{"compound": "BaCaSb", "space_group": "P4/nmm", "system": "neutral Ba-on-Ca antisite, 24-atom cell", "method": "r²SCAN", "electronic density of states near the Fermi level (within about 0.4 eV) [states/eV per atom]": 1.110}
{"compound": "cubic CoGaIrSc", "space_group": "F-43m", "system": "(110) face, 10.7 Å film", "method": "HSE", "theoretical Eg [eV]": 0.00}
{"compound": "Sr6Ru3O14", "space_group": "P3", "system": "Ir substituting for Ru (site 2 of 3), 1 in 6", "method": "r²SCAN+D3(BJ)", "remark": "not the ground state", "electronic density of states near the Fermi level (within about 0.4 eV) [states/eV per atom]": 0.240, "spin polarisation near the Fermi level [%]": -66.22, "total spin moment per cell [μB]": 10.99, "largest atomic spin magnetic moment [μB]": 1.734}
{"compound": "hexagonal Cu3Nb2Si", "space_group": "P63/mmc", "method": "AM05", "electronic density of states near the Fermi level (within about 0.4 eV) [states/eV per atom]": 0.986}
{"compound": "KZrSe2F", "space_group": "P21/m", "system": "(010) surface, 5.7 Å film", "method": "GGA-PBEsol", "E_surf [J/m2]": 0.58}
{"compound": "tetragonal AuPtRhTi", "space_group": "I-4m2", "system": "substitutional lithium on the gold site (Li(Au)), 1 in 8", "method": "r²SCAN", "electronic density of states near the Fermi level (within about 0.4 eV) [states/eV per atom]": 0.528}
{"compound": "hexagonal In3Zn2", "space_group": "P63/mmc", "system": "neutral zinc vacancy defect (v(Zn)), 30-atom cell", "method": "r²SCAN+D3(BJ)-ATM+SOC", "electronic density of states near the Fermi level (within about 0.4 eV) [states/eV per atom]": 0.369}
{"compound": "La2PtAs2", "space_group": "P63/mmc", "system": "(10-10) surface, 15.0 Å film", "method": "HSE", "workfunction [eV]": 3.19}
{"compound": "modified-fluorite O2Ru", "system": "substitutional selenium on the ruthenium site (Se(Ru)), 1 in 8", "method": "HSE", "ΔE_sub [eV]": 2.85}
{"compound": "orthorhombic PtRb2Te2", "space_group": "Immm", "system": "(100) face, 4.0 Å film", "method": "r²SCAN+SOC", "E_surf [J/m2]": 0.49}
{"compound": "tetragonal CuTaTi", "space_group": "P4/nmm", "system": "(100) face, 9.5 Å film", "method": "r²SCAN+D3(BJ)", "E_surf [J/m2]": 2.83}
{"compound": "tetragonal CuHf4Pd", "space_group": "P4/mmm", "method": "r²SCAN", "cell parameter a [Å]": 3.198, "cell length c [Å]": 11.10}
{"compound": "triclinic MoNbS3Se", "space_group": "P1", "method": "GFN1-xTB (tight binding)", "electronic density of states near the Fermi level (within about 0.4 eV) [states/eV per atom]": 0.636}
{"compound": "rhombohedral Cd2MgTe7Zn4", "space_group": "R3m", "system": "neutral magnesium-on-zinc antisite defect (Mg(Zn)) (site 1 of 4), 42-atom cell, from the pure elements", "method": "GGA-PBEsol", "ΔEf [eV]": -0.84}
{"compound": "orthorhombic O4Sn3", "space_group": "Pbam", "system": "neutral tin vacancy defect (v(Sn)) (6-fold site), 42-atom cell", "method": "HSE", "theoretical largest energy gap near the Fermi level [eV]": 1.162, "theoretical energy gap between occupied and unoccupied states [eV]": 0.000, "measured": "undoped O4Sn3 (phase not stated): optical gap = 2.73 eV (microwave-hydrothermal flower-like microspheres)"}
{"compound": "La9Ga4", "space_group": "I4/m", "method": "GGA-PBEsol", "elastic constant C33 [GPa]": 44.85, "elastic constant C44 [GPa]": 24.56, "VRH Poisson's ratio": 0.328, "isotropic aggregate VP [km/s]": 3.090, "S-wave velocity of the polycrystalline material [km/s]": 1.565, "Debye temperature ΘD from the average sound velocity [K]": 170.2}
{"compound": "rhombohedral PSi", "space_group": "R-3m", "method": "HSE06+D3", "theoretical Eg [eV]": 1.26, "measured": "PSi (Cmc21): band gap = 1.71 eV"}
{"compound": "monoclinic CKNSe", "space_group": "P21/c", "system": "(010) face, 7.5 Å film", "method": "r²SCAN+D3(BJ)-ATM", "E_surf [J/m2]": 0.19}
{"compound": "A15 Nb3Rh", "system": "substitutional copper on the rhodium site (Cu(Rh)), 1 in 8", "method": "HSE", "ΔE_sub [eV]": 2.10}
{"compound": "triclinic AsNbO4", "space_group": "P-1", "system": "substitutional nickel on the arsenic site (Ni(As)), 1 in 6", "method": "HSE", "total spin moment per cell [μB]": 3, "largest atomic spin magnetic moment [μB]": 1.718}
{"compound": "orthorhombic Sn2Ta", "space_group": "Fddd", "method": "PET-OMAD-S (machine-learned potential)", "formation enthalpy [eV per atom]": -0.09}
{"compound": "Sc3Zn9Al2", "space_group": "C2/m", "system": "neutral Al vacancy, 28-atom cell", "method": "r²SCAN", "electronic density of states near the Fermi level (within about 0.4 eV) [states/eV per atom]": 0.462}
{"compound": "orthorhombic Bi4HfZr3", "space_group": "Pmmn", "method": "optB88-vdW", "electronic density of states near the Fermi level (within about 0.4 eV) [states/eV per atom]": 0.596}
{"compound": "W2Se3Te", "system": "sheet", "method": "GGA-PBEsol", "remark": "doubtful", "electron affinity χ [eV]": 4.93}
{"compound": "tetragonal As2CdSn", "space_group": "P-4m2", "system": "neutral arsenic-on-tin antisite defect (As(Sn)), 32-atom cell", "method": "r²SCAN", "theoretical energy gap between occupied and unoccupied states [eV]": 0.000}
{"compound": "monoclinic BeHg5Te6", "space_group": "Cm", "method": "GGA-PBEsol", "theoretical Eg [eV]": 0.00}
{"compound": "TiAu2Zn2", "space_group": "Cmcm", "system": "(001) surface, 4.3 Å film", "method": "BEEF-vdW", "E_surf [J/m2]": 0.93}
{"compound": "InSn2", "system": "(001) slab, about 7 Å thick, with Pb for the outermost Sn", "method": "r²SCAN", "workfunction [eV]": 3.56}
{"compound": "tetragonal Na2O4PTl", "space_group": "I-42m", "system": "(100) face, 11.2 Å film", "method": "r²SCAN+D3(BJ)", "IP [eV]": 6.04}
{"compound": "tetragonal CdMgTe2", "space_group": "I-42d", "method": "r²SCAN", "elastic constant C33 [GPa]": 50.15, "elastic constant C44 [GPa]": 19.32, "VRH Poisson's ratio": 0.341, "isotropic aggregate VP [km/s]": 3.478, "S-wave velocity of the polycrystalline material [km/s]": 1.708, "Debye temperature ΘD from the average sound velocity [K]": 175.4}
{"compound": "tetragonal C2Y", "system": "substitutional sodium on the yttrium site (Na(Y)), 1 in 8", "method": "r²SCAN", "ΔE_sub [eV]": 2.70}
{"compound": "Zr3RuZn2", "space_group": "P-3m1", "system": "(10-10) surface, 15.9 Å film", "method": "vdW-DF-cx", "workfunction [eV]": 2.99}